{"compound": "WNi3P4", "space_group": "P-6m2", "method": "r2SCAN+rVV10", "formation energy [eV/atom]": -0.30}
{"compound": "Ag2CdGeTe4", "space_group": "P-42m", "method": "r2SCAN+rVV10", "volume [Å³/atom]": 31.7}
{"compound": "C5A3 (Ca5Al6O14)", "method": "hybrid DFT (HSE06)", "calculated band gap [eV]": 5.99}
{"compound": "W4Ge3", "space_group": "C2/m", "method": "DFT (r2SCAN)", "net magnetic moment [μB/atom]": 0.00}
{"compound": "La12Cu5AlSi3Se9S19", "space_group": "P1", "method": "rev-vdW-DF2", "net magnetic moment [μB/atom]": 0.00}
{"compound": "rock-salt SnSe", "space_group": "Fm-3m", "method": "vdW-DF3-opt2", "volume [Å³/atom]": 27.2, "lab value": "volume = 27.27 Å³/atom (diffraction)"}
{"compound": "Ba3V2O7", "space_group": "I4/mmm", "system": "face: (0 0 1)", "method": "the study of a magnetic slab (r2SCAN)", "rise of the most magnetic element's moment at the face [μB]": -0.02}
{"compound": "VPt2Sb3", "space_group": "P1", "method": "r2SCAN+rVV10", "net magnetic moment [μB/atom]": 0.01}